At the DFT-LDA level, tetragonal GaAg₂Ca₃ [P4/mmm] shows a volume of 22.7 Å³/atom.
According to MEAM (force field), cubic Mn₄NiCo₃ [Im3̄m] has a volume of 11.4 Å³/atom.
According to LC-ωPBE, AgIrS2 [R-3m] has a volume of 18.8 Å³/atom.
According to DFT (PBEsol), monoclinic CdZn₃Sr₂O₆ [C2] has a volume of 12.9 Å³/atom.
At the DFT (PBEsol) level, orthorhombic CoMn₃ [Pmmm] (remark: doubtful) shows a volume of 10.4 Å³/atom.
According to MACE-MPA-0 (machine-learned potential), monoclinic Ca₃SrBaTe₅ [Cm] has a volume of 36.1 Å³/atom.
According to DFT-LDA, cubic GaPtMo₆ [Pm3̄] has a volume of 14.7 Å³/atom.
At the DFT (r2SCAN) level, orthorhombic Ni₂Al₃ [Immm] ((100) biaxial strain, ε = +2%) shows a volume of 13.3 Å³/atom.
At the MACE-MPA-0 (machine-learned potential) level, tetragonal B₅N₂P₂As [I4̄m2] (-2% uniaxial deformation along [001]) shows a volume of 9.7 Å³/atom.
According to OFR2, Ta2Ru [Fmmm] has a volume of 16.3 Å³/atom.
According to DFT (r2SCAN), orthorhombic AlBNP [Pmm2] (+2.4% uniaxial deformation along [001]) has a volume of 11.3 Å³/atom.
According to DFT (PBEsol), InGaBi2O8 [P-1] has a volume of 12.7 Å³/atom.
According to DFT-LDA, tetragonal In₄GeBi₂S [I4̄2m] has a volume of 31.5 Å³/atom.
At the PET-OMat-S (machine-learned potential) level, orthorhombic Ga₃NiLa₄ [Pmm2] shows a volume of 26.6 Å³/atom.
According to HSEsol+SOC, Au2Ag5 [C2/m] has a volume of 16.8 Å³/atom.
According to hybrid DFT (HSE06), monoclinic ZnMnSr₂O₂Te₂ [Cm] has a volume of 24.0 Å³/atom.
According to hybrid DFT (HSE06), RbVOCl4 [C2] has a volume of 28.2 Å³/atom.
According to TM, tetragonal OsFeMn₂Si₈ [I4/mmm] has a volume of 13.0 Å³/atom.
According to r2SCAN+D3(BJ), monoclinic GaNb₅ [P2/m] has a volume of 17.2 Å³/atom.
According to DFT (PBEsol), orthorhombic Sr₃BaSbBr₅ [Imm2] has a volume of 36.2 Å³/atom.
According to HISS, orthorhombic Sn₂Se₃S [Fmm2] has a volume of 24.8 Å³/atom.
At the r2SCAN+SOC level, monoclinic La₄Te₃SeS₃ [C2] shows a volume of 33.2 Å³/atom.
At the PET-OMat-S (machine-learned potential) level, orthorhombic BeHg₃Se₂Te₂ [Pmm2] shows a volume of 29.8 Å³/atom.
According to hybrid DFT (HSE06), tetragonal ZrTi₄ [I4/m] has a volume of 18.5 Å³/atom.
At the DFT (r2SCAN) level, trigonal TlPbRbBr₆ [P312] ((112̄0) biaxial strain, ε = +1.5%) shows a volume of 41.0 Å³/atom.
At the GAM level, orthorhombic HgCdSTe [Pmm2] ((001) biaxial strain, ε = +1.6%) shows a volume of 33.2 Å³/atom.
At the hybrid DFT (HSE06) level, VNb2 [I4/mmm] shows a volume of 16.3 Å³/atom.
According to hybrid DFT (HSE06), tetragonal Ga₂AuLa₃ [P4/mmm] has a volume of 27.0 Å³/atom.
At the DFT (PBEsol) level, monoclinic AgLiP₂ [C2/m] shows a volume of 18.2 Å³/atom.
At the DFT (r2SCAN) level, hexagonal InCd₂N [P6₃/mmc] shows a volume of 19.1 Å³/atom.
At the DFT (PBEsol) level, rock salt CaO [Fm3̄m] ((111) biaxial strain, ε = -0.8%) shows a volume of 13.4 Å³/atom. As measured, unstrained CaO (Fm-3m) has a volume of 13.95 Å³/atom (298 K, diffraction).
At the rVV10 level, YLuAt6 [Amm2] shows a volume of 41.3 Å³/atom.